Simulation summary

[PBE+D3] Mg₂Br₃I (P3m1, No. 156): ⟨ε∞⟩ = 3.735
[LDA] NbWMoSi6 (Fmm2), +1.6% biaxial strain in the (001) plane: near-Fermi-level density of states (DOS, window half-width ≈ 0.2 eV) = 0.298 states/eV per atom
[MS2] Al₃Ga₂N₄As (Imm2, No. 44): formation energy from the elements = -0.75 eV atom⁻¹
[LDA] cubic CsO4Cl (F-43m), -1% uniaxial strain along [110]: volume = 18.4 Å³/atom; vs experiment: unstrained CsO4Cl (F-43m): volume 21.01 Å³/atom (diffraction)
[optB88-vdW] MoWSe₂Te₂ (P3m1, No. 156), -2.4% uniaxial strain along [1-100]: softest optical mode frequency at q = 0 (negative if unstable) = 20.33 cm^-1
[HSE06@PBE] GeSi₃O₈ (Immm, No. 71), -1.5% biaxial strain in the (001) plane: computed Eg^dir = 6.187 eV
[WC] Nb₃GeO₈ (P4/mmm, No. 123) (remark: doubtful): near-Fermi-level density of states (DOS, window half-width ≈ 0.4 eV) = 0.381 states/eV per atom
[PBE] BiAl₃O₆ (bismuth aluminum oxide) (R3, No. 146) (remark: without LO-TO splitting): top zone-centre optical mode = 712 cm^-1